{"formula": "ordered Hf0.5Ti0.5Ru", "sg": "Fm-3m", "case": "biaxially strained by +2.4% in the (001) plane", "xc": "rSCAN", "density of electronic states g(E) within roughly 0.2 eV on either side of the Fermi level [states/eV per atom]": 0.202, "average Fermi velocity [10⁵ m/s]": 4.595}
{"formula": "Ni2In2SnSb", "sg": "P-4m2", "case": "on the lattice of Au2In2SnSb", "xc": "r2SCAN", "phonon-limited basal-plane resistivity at 300 K [μΩ cm]": 49.64, "c-axis ρe-ph at 300 K [μΩ cm]": 74.39, "electron-phonon mass enhancement parameter λ": 0.845, "electronic MFP λe (T = 300 K) [nm]": 3.413}
{"formula": "ordered Ga1.5Al0.5O3", "sg": "R-3", "xc": "r2SCAN+D3(BJ)-ATM", "direction-averaged optical dielectric constant": 3.718, "isotropically averaged refractive index n(λ → ∞)": 1.928, "birefringence (ne − no)": -0.028}
{"formula": "β-hafnium molybdate", "sg": "C2/c", "case": "uniaxially strained by +3% along [100]", "xc": "HISS", "average volume per atom [Å³ per atom]": 12.8}
{"formula": "Heusler Co2TiSi", "xc": "HSE06", "softest optical mode frequency at q = 0 (negative if unstable) [cm-1]": 249.7}
{"formula": "Zn3AuIr2", "sg": "P4/mmm", "xc": "MS0", "average volume per atom [Å³ per atom]": 13.8}
{"formula": "Zr3S2", "sg": "I4/mmm", "xc": "PBEsol", "density of electronic states g(E) within roughly 0.4 eV on either side of the Fermi level [states/eV per atom]": 0.569}
{"formula": "TiPtS3Se", "sg": "P3m1", "case": "+1.6% biaxial strain in the (0001) plane, other dimensions held", "xc": "r2SCAN+D3(BJ)", "softest optical mode frequency at q = 0 (negative if unstable) [cm-1]": 31.39}
{"formula": "Zr2SSeTe2", "sg": "Pm", "xc": "r2SCAN+D3(BJ)", "crystal density [g cm⁻³]": 5.502, "mean distance to the closest neighbouring atom [Å]": 2.695, "unit-cell edge length a [Å]": 6.432, "b-axis length [Å]": 3.858, "c [Å]": 6.674, "cell angle beta (conventional cell) [degrees]": 90.15}
{"formula": "In2BP3", "sg": "I-4m2", "xc": "HSE06", "calculated energy band gap [eV]": 0.94}
{"formula": "Cu5Ti", "sg": "F-43m", "xc": "HSE06", "calculated energy band gap [eV]": 0.00}
{"formula": "BiAl3InAs3", "sg": "Pm", "xc": "PBEsol", "average volume per atom [Å³ per atom]": 26.1}
{"formula": "Zn2OsY3", "sg": "P4/mmm", "xc": "HSE06", "calculated energy band gap [eV]": 0.00}
{"formula": "SnHf2S4Se2", "sg": "P-3m1", "case": "applied [0001]–[1-100] shear of +5.4%", "xc": "HSE06+D3", "calculated min. direct gap [eV]": 1.741, "elastic strain energy [meV per atom]": 0.848, "shear stress [GPa]": 0.183}
{"formula": "V4C2AsSe", "sg": "P-6m2", "xc": "HSE06", "density of electronic states g(E) within roughly 0.2 eV on either side of the Fermi level [states/eV per atom]": 0.465}
{"formula": "Sn2Ir2Mg", "sg": "P-3m1", "xc": "HISS", "remark": "without LO-TO splitting", "highest-frequency Γ mode without LO–TO splitting [cm-1]": 311}
{"formula": "dehydroxylated pyrophyllite (Al2Si4O11)", "sg": "P-1", "case": "biaxially strained by +0.75% in the (001) plane", "xc": "r2SCAN+D3(BJ)", "elastic strain energy [meV per atom]": 1.318, "average in-plane stress (σxx + σyy)/2 (tensile > 0) [GPa]": 2.240}
{"formula": "WSrS4", "sg": "I41/a", "xc": "HSE06", "calculated energy band gap [eV]": 2.01}
{"formula": "In5NP3As", "sg": "Imm2", "xc": "PBEsol", "remark": "without LO-TO splitting", "highest-frequency Γ mode without LO–TO splitting [cm-1]": 389}
{"formula": "disilicon dinitride oxide (Si2N2O)", "sg": "Cmc21", "xc": "r2SCAN", "unit-cell edge length a [Å]": 8.888, "b-axis length [Å]": 5.501, "c [Å]": 4.856, "crystal density [g cm⁻³]": 2.803, "mean distance to the closest neighbouring atom [Å]": 1.663, "d_min(O–first shell) [Å]": 1.625, "experiment": "a = 8.872, b = 5.492, c = 4.849 Å (diffraction, on the paper's own axes), density = 2.8 g/cm³ (theoretical (fully dense) density)"}
{"formula": "In2MnS2Se2", "sg": "P1", "case": "in the unit cell of MnGa2S2Se2", "xc": "PBEsol", "softest optical mode frequency at q = 0 (negative if unstable) [cm-1]": 65.26}
{"formula": "WNbTa4C3", "sg": "P3m1", "xc": "PBEsol", "polycrystalline shear modulus in the Voigt-Reuss-Hill approximation [GPa]": 149.0, "modulus of elasticity (Hill average) [GPa]": 378.7, "elastic constant C11 [GPa]": 499.6, "elastic constant C12 [GPa]": 164.3, "elastic constant C13 [GPa]": 157.4, "elastic constant C33 [GPa]": 518.5}
{"formula": "GaIn2Se3", "sg": "C2/m", "xc": "DD-PBE0", "calculated energy band gap [eV]": 1.62}
{"formula": "PdSrGe3", "sg": "Fmm2", "xc": "LDA", "average volume per atom [Å³ per atom]": 19.6}
{"formula": "AuNaRb2O", "sg": "P4/mmm", "case": "in the unit cell of K2NaAuO", "xc": "r2SCAN", "calculated energy band gap [eV]": 0.59}
{"formula": "OsYNaH6", "sg": "F-43m", "case": "pressure: 8 GPa", "xc": "PBEsol", "calculated energy band gap [eV]": 2.89}
{"formula": "Ni2In-type CoMnGe", "case": "biaxially strained by +1.6% in the (10-10) plane", "xc": "PBEsol", "softest optical mode frequency at q = 0 (negative if unstable) [cm-1]": 100.8}
{"formula": "KInW2O8", "sg": "P-3m1", "xc": "rMS-RPBEl", "average volume per atom [Å³ per atom]": 20.1, "experiment": "KInW2O8 (P-3c1): volume = 17.56 Å³/atom (diffraction)"}
{"formula": "CuAu-ordered Ga0.5Al0.5N", "case": "applied [100]–[001] shear of +3.38%", "xc": "HSE06", "calculated energy band gap [eV]": 4.14}
{"formula": "HgZr5", "sg": "P4/mmm", "case": "in the unit cell of Zr5Zn", "xc": "PBEsol", "softest optical mode frequency at q = 0 (negative if unstable) [cm-1]": 55.04}
{"formula": "cadmium metavanadate (CdV2O6)", "sg": "C2/m", "xc": "PBEsol", "crystal density [g cm⁻³]": 4.110, "mean distance to the closest neighbouring atom [Å]": 1.767, "b-axis length [Å]": 3.578, "c [Å]": 7.117, "mean distance d_avg of the 4 nearest atoms from the Cd site [Å]": 2.265, "experiment": "density = 4280 kg/m³, a = 9.359, b = 3.568, c = 6.98 Å (crystal structure determination, on the paper's own axes)"}
{"formula": "Au3Na2KSbAs", "sg": "R3m", "xc": "PET-OMat-S+D3(BJ) (machine-learned potential)", "ΔEf [eV atom⁻¹]": -0.39}